Calculated properties

Q: What does GGA-PBE give for rhombohedral Co₃Zn₂ [No. 166] ((11-20)-layered antiferromagnetic order)?
A: The net spin moment is 0.0 μ_B/atom.

Q: What does r²SCAN give for a sheet of HfSeO (remark: without LO-TO splitting)?
A: The maximum zone-center phonon frequency (no LO-TO splitting) is 465 cm⁻¹.

Task: estimate the GW (G0W0@PBEsol) result for trigonal MgCdTe₂ [No. 156] (under biaxial strain of +1.5% in the (0001) plane).
Answer: calculated minimum direct energy gap 2.074 eV

Task: estimate the LDA result for cubic antiperovskite Na₃OCl (under biaxial strain of +2% in the (001) plane).
Answer: calculated minimum direct energy gap 2.034 eV

Task: estimate the GGA-PBEsol result for a sheet of CrAsSe₄ (-3% equibiaxial in-plane strain).
Answer: electron work function 5.2 eV

Q: What does MACE-MPA-0 (machine-learned potential) give for α-sodium cobalt oxide (external pressure of 15 GPa)?
A: The atomic volume is 9 Å^3/atom.

Task: estimate the GGA-PBEsol result for InBi [P4/nmm].
Answer: length of lattice vector a 4.888 angstrom, unit-cell edge length c 4.865 angstrom, calculated density 9.252 g/cm3 and mean nearest-neighbour (NN) spacing 3.120 angstrom
In the lab, it shows a = 4.959, c = 4.84 Å (15 K, quoted from Kubiak and Janczak).

Q: What does GGA-PBEsol give for anatase-type tin dioxide (under biaxial strain of -1.2% in the (001) plane) (remark: doubtful)?
A: The harmonic mean of the directional hole effective masses is 4.720 m_e.

Q: What does PBE+D3(BJ) give for trigonal Mo₄SSe₇ [No. 156]?
A: The E_form is -0.7 eV atom⁻¹.

Task: estimate the GGA-PBEsol result for SiSn [P3m1].
Answer: minimum optical phonon frequency ω_min at the Γ point (imaginary modes negative) 46.18 cm⁻¹

Task: estimate the r²SCAN result for tetragonal In₄AlN₅ [No. 139] (remark: without LO-TO splitting).
Answer: maximum zone-center phonon frequency (no LO-TO splitting) 747 cm⁻¹

Task: estimate the GGA-PBEsol result for cubic Ti₆Ni₇Ga₁₆ [No. 225] (external pressure of 6 GPa).
Answer: length of lattice vector a 11.54 angstrom, calculated density 7.829 g/cm3, mean nearest-neighbour (NN) spacing 2.428 angstrom, shortest Ni–neighbor distance in the first coordination shell 2.367 angstrom, longest Ni bond length in the first coordination shell 2.527 angstrom and ΔV/V -4.206 %